Simulation summary

DFT (PBEsol) gives CaCu5-type YCo<sub>5</sub> (-2.25% axial strain along [0001] at fixed cross-section) a net spin moment of 1.13 μB/atom. In the lab, unstrained YCo5 (P6/mmm) shows a saturation moment per atom of 1.388 μB.

hybrid DFT (HSE06) gives wurtzite AlN (under biaxial strain of +0.8% in the (10-10) plane) a theoretical minimum direct band gap of 5.481 eV. Measurements on unstrained AlN (wurtzite, P63mc) find a band gap of 6.0 eV (300 K).

GW (G0W0 from PBE) predicts that ZrSnS<sub>2</sub>Se<sub>2</sub> (space group P3m1) has a theoretical minimum direct band gap of 1.950 eV.

DFT (PBEsol) predicts that Al<sub>3</sub>PAs<sub>2</sub> (space group Cmc2<sub>1</sub>) (uniaxially strained by +1.5% along [010]) (remark: without LO-TO splitting) has an ω<sub>max</sub>(Γ) of 414 cm-1.

AM05 predicts that HfNbAlC (space group P-3m1) (P-3m1 ordering, 17% unlike pairs) has a density of states N(E) averaged over approximately E<sub>F</sub> ± 0.4 eV of 0.354 states/eV per atom.

r2SCAN+D3(BJ) gives Mg<sub>2</sub>Pb (space group Fm-3m) (uniaxially strained by -1% along [110]) an E(ε) − E(0) of 0.666 meV/atom and a σ (uniaxial, tension positive) of -0.797 GPa.

DFT (PBE) gives InGaNAs (space group Pm) (+0.5% uniaxial strain along [010]) a density of states N(E) averaged over approximately E<sub>F</sub> ± 0.2 eV of 0.100 states/eV per atom.

DFT (PBE) predicts that ordered Sc<sub>0.5</sub>In<sub>0.5</sub>N (space group C2/m) has a density of 6.342 g/cc, an avg. NN distance r<sub>NN</sub> of 2.271 Å, a unit-cell edge length a of 14.26 Å, a lattice parameter b of 3.282 Å, a unit-cell parameter c of 6.484 Å and a ∠(a, c) of the conventional cell of 103.5 deg.

DFT-LDA gives a sheet of Bi3SbTe6 a theoretical E<sub>gap</sub> of 0.73 eV.

DFT (PBEsol) gives AlTiO₃ (space group R3c, rhombohedral) (ε_[11̄00] = +2%, uniaxial) a density of states N(E) averaged over approximately E<sub>F</sub> ± 0.2 eV of 0.506 states/eV per atom, a spin polarization near the Fermi level of 99.70 %, a largest atomic spin magnetic moment of 0.677 Bohr magnetons, an E(ε) − E(0) of 2.783 meV/atom and a σ (uniaxial, tension positive) of 4.718 GPa.

DFT (PBEsol) predicts that ordered NiGe<sub>0.375</sub>Si<sub>0.625</sub> (space group Pm) has a shortest Si–neighbor distance in the first coordination shell of 2.260 Å and a longest center-to-vertex distance in the Si coordination polyhedron of 2.730 Å.

rev-vdW-DF2 gives CoGe (space group R-3m) (+1% biaxial strain in the (11-20) plane, other dimensions held) a density of states N(E) averaged over approximately E<sub>F</sub> ± 0.2 eV of 0.858 states/eV per atom, a Fermi-surface average of v<sub>F</sub> of 3.399 10⁵ m/s, a spin polarization near the Fermi level of -19.84 % and a largest atomic spin magnetic moment of 0.262 Bohr magnetons.